AgC5N6H3 (space group P21/c, no. 14) (+1.2% uniaxial strain along [001]) was studied in r2SCAN, where its lowest optical phonon at the zone centre (negative if imaginary) equals 18.20 cm⁻¹, its mean electronic relative permittivity equals 3.536 and its long-wavelength refractive index (mean over directions) equals 1.880. Within PBEsol, W3GaC2 (space group P63/mmc, no. 194) (on the lattice of Ta3GaC2) is found to have a density of states within about 0.4 eV of the Fermi level of 0.626 states/eV per atom. SmAuO2 (space group R-3m) was studied in MACE-MPA-0 (machine-learned potential), where its shear modulus (Hill average) equals 29.60 GPa, its Young's modulus (Hill average) equals 81.15 GPa, its elastic constant C11 equals 160.3 GPa, its elastic constant C12 equals 76.37 GPa, its elastic constant C13 equals 70.63 GPa and its elastic constant C33 equals 187.2 GPa. Within r2SCAN, GaB2Sb3 (space group Imm2, no. 44) is found to have a computed band gap of 0.28 eV. Within r2SCAN, SrPtNi4 (space group P-6m2) is found to have a density of states within about 0.2 eV of the Fermi level of 0.856 states/eV per atom, a spin polarisation near the Fermi level of -68.53 % and a largest spin moment on one atom of 0.724 μB. Cd4Mg3S2Se5 (space group R3m, no. 160) (-1.2% biaxial strain in the (11-20) plane) was studied in r2SCAN, where its energy relative to the unstrained cell equals 2.950 meV/atom and its mean in-plane stress, positive in tension equals -1.784 GPa. Within mBEEF, InMnVBr6 (space group P312, no. 149) is found to have a net moment of 0.78 μB/atom. MnV4Co2Pd (space group I4/mmm, no. 139) (on the lattice of MnFe4Co2Pd) was studied in r2SCAN (remark: doubtful), where its net moment equals 0.79 μB/atom. hexagonal close-packed Nb was studied in PBEsol+DMFT, where its largest lasting moment of a d shell in the paramagnet equals 0.131 μB, its largest instantaneous moment of a d shell equals 1.750 μB and its mass enhancement of the quasiparticles equals 1.128. Within r2SCAN, Ti2TaCu6 (space group P6/mmm, no. 191) (at 4.5 GPa) is found to have a density of states within about 0.2 eV of the Fermi level of 0.453 states/eV per atom. NbPt2 (space group Immm, no. 71) was studied in HSE06, where its density of states within about 0.2 eV of the Fermi level equals 0.412 states/eV per atom and its mean Fermi velocity equals 7.988 10⁵ m/s. Within r2SCAN, MgVO3 (space group R-3, no. 148) (no spin) is found to have a volume of 9.8 Å³/atom. Experiment gives MgVO3 (Cmmm) a volume of 13.88 Å³/atom (diffraction). Zn3Hg5S8 (space group Pm) was studied in HSE06, where its computed smallest direct gap equals 1.213 eV. C4H21NO6 (space group P21/m, no. 11) (at 2 GPa) was studied in r2SCAN+D3(BJ), where its lattice constant c equals 8.232 Å, its density equals 1.357 g/cm³, its mean distance to the nearest neighbour equals 1.032 Å, its shortest distance from O to its first shell of neighbours equals 0.986 Å and its longest distance from O to its first shell of neighbours equals 1.042 Å. Experimentally, C4H21NO6 (P21/m) has a = 7.735, b = 8.094, c = 8.698 Å (single crystal, 100 K, single-crystal X-ray diffraction, on the paper's own axes). CrAs2 (space group Pnn2) (at 7.5 GPa) was studied in PBEsol, where its net moment equals 0.00 μB/atom. Within MACE-MPA-0 (machine-learned potential), LuF3 (space group Pm-3m, no. 221) (+2.4% uniaxial strain along [001]) is found to have a volume of 19.6 Å³/atom. Mg2ZnAl (space group P1, no. 1) was studied in r2SCAN-L (remark: doubtful: it includes the strain energy of another functional's geometry), where its energy relative to the Amm2 order equals -1.292 meV/atom. L21 Ni2CuSn (-2% biaxial strain in the (111) plane) was studied in PBEsol+DMFT, where its largest lasting moment of a d shell in the paramagnet equals 0.053 μB, its largest instantaneous moment of a d shell equals 0.927 μB and its mass enhancement of the quasiparticles equals 1.250. TlAlPo2 (space group I4/mcm, no. 140) (+3% biaxial strain in the (001) plane) was studied in HSE06, where its strain normal to the (001) plane equals -1.402 %. SrReF6 (space group R-3m) was studied in PBEsol, where its elastic constant C11 equals 70.19 GPa, its elastic constant C12 equals 63.13 GPa, its elastic constant C13 equals 41.18 GPa, its elastic constant C33 equals 129.5 GPa, its elastic constant C44 equals 15.74 GPa and its largest spin moment on one atom equals 1.688 μB. MgAu2Ga (space group P63/mmc) was studied in PBEsol, where its volume equals 18.0 Å³/atom. Measurements on it find a volume of 17.91 Å³/atom (297 K, diffraction). InGeS3 (space group C2/m, no. 12) was studied in r2SCAN+D3(BJ), where its volume equals 22.6 Å³/atom. Within r2SCAN, Ti3MoNi4 (space group R-3m, no. 166) is found to have a density of states within about 0.2 eV of the Fermi level of 0.822 states/eV per atom. Within vdW-DF, BaBiCuS3 (space group Cmcm, no. 63) is found to have a hole mass (harmonic mean over directions) of 2.422 m_e.